Computed values

Compound & Symmetry & Case & Theory & Result & expt. \\
\hline
In2GaAlN4 & Pm & Zn substituting for Al, 1 in 4 & DFT-PBE & cell parameter a 5.550 Å; unit cell dimension b 3.377 Å; length of lattice vector c 5.842 Å; average distance from the dopant site to its 4 nearest neighbors 2.114 Å; volume change per atom 0.838 % & - \\
MoSe$_{8}$W$_{3}$ & P-6m2 & I$_{\mathrm{Se}}$ defect (site 1 of 4), 1/24 substitution & PBE+D3(BJ) & cell parameter a 3.281 Å; length of lattice vector c 25.73 Å; average distance from the dopant site to its 3 nearest neighbors 2.774 Å; volume change per atom 1.108 % & - \\
MoNTa & P4/nmm & - & DFT-PBEsol & cell parameter a 3.068 Å; length of lattice vector c 7.752 Å; volumetric mass density 13.24 g/cm^3; average nearest-neighbor distance ⟨d$_{NN}$⟩ 2.169 Å; minimum distance between any two atoms 2.157 Å & a = 3.081, c = 7.8 Å (diffraction) \\
OS$_{2}$Sb$_{2}$ & P4/nmm & - & PBE+D3(BJ) & cell parameter a 3.832 Å; length of lattice vector c 13.40 Å; volumetric mass density 5.461 g/cm^3; average nearest-neighbor distance ⟨d$_{NN}$⟩ 2.425 Å; mean layer spacing 13.40 Å & OS2Sb2 (kermesite, P-1): density 4.68 g/cm³ \\
AlIn$_{2}$N$_{4}$Y & Pm & Cd$_{\mathrm{Y}}$ defect, 1/4 substitution & DFT-PBEsol & cell parameter a 5.444 Å; unit cell dimension b 3.434 Å; length of lattice vector c 6.162 Å; average distance from the dopant site to its 4 nearest neighbors 2.274 Å; volume change per atom -0.831 % & - \\
sulvanite-type Cu$_{3}$S$_{4}$Ta & - & As$_{\mathrm{S}}$ defect, x_As = 6.25% & DFT (r2SCAN) & cell parameter a 5.507 Å; average distance from the dopant site to its 4 nearest neighbors 2.441 Å; volume change per atom 0.674 % & - \\
Au$_{2}$SnTe$_{4}$Zn & I-42m & Al$_{\mathrm{Sn}}$ defect, 1/4 substitution & DFT-PBEsol & cell parameter a 6.225 Å; length of lattice vector c 12.55 Å; average distance from the dopant site to its 4 nearest neighbors 2.664 Å; volume change per atom -1.635 % & - \\
PdSeTe & P3m1 & I$_{\mathrm{Te}}$ defect, x_I = 16.7% & DFT-PBEsol & cell parameter a 3.914 Å; length of lattice vector c 4.889 Å; average distance from the dopant site to its 3 nearest neighbors 2.708 Å; volume change per atom 1.175 % & - \\
Sb4Se3Te3 & Pm & - & r2SCAN+D3(BJ) & cell parameter a 7.213 Å; unit cell dimension b 4.152 Å; length of lattice vector c 10.27 Å; volumetric mass density 6.144 g/cm^3; average nearest-neighbor distance ⟨d$_{NN}$⟩ 2.845 Å; conventional-cell β 103.4 degrees & - \\
Ga2AlSb3 & Imm2 & - & DFT (r2SCAN) & cell parameter a 4.354 Å; unit cell dimension b 13.05 Å; length of lattice vector c 6.144 Å; volumetric mass density 5.058 g/cm^3; average nearest-neighbor distance ⟨d$_{NN}$⟩ 2.659 Å; minimum distance between any two atoms 2.656 Å & - \\
wurtzite GeSi & - & S$_{\mathrm{Ge}}$ defect, 1/18 substitution & DFT-PBE & cell parameter a 3.966 Å; length of lattice vector c 6.475 Å; average distance from the dopant site to its 4 nearest neighbors 2.458 Å; volume change per atom -0.069 % & - \\
As$_{3}$Cd$_{4}$Cs & R-3m & - & DFT (r2SCAN) & cell parameter a 4.516 Å; length of lattice vector c 38.51 Å; volumetric mass density 5.913 g/cm^3; average nearest-neighbor distance ⟨d$_{NN}$⟩ 2.813 Å; minimum distance between any two atoms 2.655 Å & - \\